We ran r²SCAN+U on triclinic WFeMn2O6 [P1] and found that its density is 6.53 g/cm³ and its energy above competing phases is 33 meV/atom.
When the (102) surface of Cu2InBS4 [I-4] is calculated with DFT-r2SCAN, the surface energy is 0.48 J/m2.
We ran DFT-r2SCAN on hexagonal VTiGeC [P63mc] (remark: the magnetic order is undecided) and found that its net magnetic moment is 0.12 μB/atom.
When trigonal ordered Mg0.125Zn0.875O [P3m1] is calculated with r²SCAN+rVV10, the static dielectric constant is 8.3.
We ran r²SCAN+rVV10 on CaGe2O3 [Pnma] and found that its formation energy is -1.96 eV/atom.
When tetragonal bismuth oxyselenide [I4/mmm] is calculated with DFT-HSE06, the theoretical least direct gap is 2.12 eV.
When cubic Rh7Zr4Si6 [Im-3m] is calculated with DFT-r2SCAN, the net magnetic moment is 0.00 μB/atom.
We ran Boltzmann equation in r²SCAN on MgSiAsP [Cc] (temperature: 300) and found that its mean lattice thermal conductivity at 300 K by the Boltzmann equation in r2SCAN is 18.91 W/(m K), its lattice thermal conductivity in r2SCAN at 300 K in the worst direction is 17.36 W/(m K), its ratio of the lattice thermal conductivity in r2SCAN at 300 K in the best direction to that in the worst is 1.24, its mean width of the phonons, as a share of their frequency, in r2SCAN at 300 K is 0.7 % and its share of the lattice thermal conductivity that is tunnelling between modes at 300 K by the Boltzmann equation in r2SCAN is 0.40 %.
We ran r²SCAN+rVV10, from the optical spectrum on orthorhombic InNi4Sb [Cmcm] and found that its plasma energy of the free electrons is 3.28 eV.
We ran DFT-r2SCAN on tetragonal Ag2CaRbTe4 [I4mm] and found that its shear modulus is 14 GPa and its Young's modulus is 37 GPa.
We ran r²SCAN+rVV10 on cubic BiRb3 and found that its theoretical least direct gap is 0.76 eV.
We ran DFT-HSE06 on tetragonal SnPb4S5 [I4/mmm] and found that its theoretical band gap is 0.44 eV. Experimentally, Pb0.8Sn0.2S (alloy, Pnma) has a band gap of 1.22 eV (295 K, diffuse reflectance).
We ran r²SCAN+rVV10 on the (310) surface of tetragonal WTa4 [I4/m] and found that its surface energy is 3.11 J/m2.
We ran ensemble Monte Carlo (on r²SCAN's valleys corrected by HSE06, with an input set by hand) on tetragonal lithium aluminum ditelluride [I-42d] (bands: hse06, direction: fastest, kelvin: 300, field: 100, length: 50, height: 0.28) (remark: with an input chosen by hand) and found that its mean velocity of electrons over their first 50 nm at 100 kV/cm is 0.89 10⁷ cm/s and its electron mobility along the field by Monte Carlo is 160 cm²/(V s).
We ran r²SCAN+rVV10 on the (111) surface of SrPd2Sn4 [Cmcm] and found that its work function is 3.39 eV.
We ran r²SCAN+rVV10 on the (210) surface of KSrN4 [I41/amd] and found that its surface energy is 0.49 J/m2.
When Sc3Ru2Au [P4/mmm] is calculated with DFT-r2SCAN, the net magnetic moment is 0.00 μB/atom.
We ran r²SCANh on cubic perovskite potassium metatantalate and found that its theoretical least direct gap is 4.07 eV, its density is 7.06 g/cm³ and its energy above competing phases is -86 meV/atom. As measured, it has a smallest direct gap of 4.15 eV (295 K, spectroscopic ellipsometry) and a density of 6.97 g/cm³ (perovskite).
We ran DFT-HSE06 on tetragonal ordered ZnTe0.2Se0.8 [I-4m2] and found that its theoretical band gap is 2.13 eV.
When ScZrN [P-6m2] is calculated with DFT-r2SCAN, the redness a* less yellowness b* is -5.8.
When cubic W3Nb [Fm-3m] is calculated with DFT-r2SCAN, the formation energy is -0.06 eV/atom.
We ran r²SCAN+rVV10, from the optical spectrum on cubic Ni6MnAs [Fm-3m] and found that its plasma energy of the free electrons is 3.80 eV.
When yavapaiite-type BaGeP2O8 [C2/m] is calculated with r²SCAN0, the static dielectric constant is 8.0.
When TiNbRe2 [Fm-3m] is calculated with the Boltzmann equation for a metal (on r²SCAN's electron-phonon coupling, with PBEsol's spin-orbit correction), the mean free path of electrons at 300 K in r2SCAN, with any correction for spin-orbit coupling is 15.5 nm, the phonon-limited resistivity at 300 K in r2SCAN, with any correction for spin-orbit coupling is 6.70 μΩ cm, the resistivity at 300 K of a square wire 8 nm wide in r2SCAN, with any correction for spin-orbit coupling is 20.3 μΩ cm, the Drude lifetime of the electrons at 300 K in r2SCAN, with any correction for spin-orbit coupling is 19.2 fs, the ratio of the highest to the lowest resistivity by direction in r2SCAN, with any correction for spin-orbit coupling is 1.00 and the phonon-limited resistivity at 300 K along the best direction in r2SCAN, with any correction for spin-orbit coupling is 6.70 μΩ cm.
When MgP4O6Cl10 [P-1] is calculated with r²SCAN+rVV10, the shear modulus is 5 GPa and the Young's modulus is 12 GPa.
We ran DFT-r2SCAN on hexagonal Al3Zr3C5 [P63/mmc] and found that its formation energy is -0.69 eV/atom.
When monoclinic NiFe3As4 [Pm] is calculated with DFT-r2SCAN, the volume is 14.0 Å³/atom.
When monoclinic Al2FeLi3O6 [C2/m] is calculated with DFT-HSE06, the formation energy is -2.51 eV/atom.
We ran DFT-r2SCAN on monoclinic Al2GaN3 [Cm] and found that its lattice thermal conductivity in r2SCAN at 300 K in the best direction is 155.99 W/(m K).
We ran HSEsol on rhombohedral Ge3Te4 [R-3m] and found that its density is 6.55 g/cm³ and its energy above competing phases is 38 meV/atom.
We ran optB86b-vdW on Pt2S3 [R-3m] and found that its formation energy is -0.37 eV/atom.
When tetragonal Pr2SbO2 [I4/mmm] is calculated with r²SCAN, from the optical spectrum, the plasma energy of the free electrons is 4.21 eV.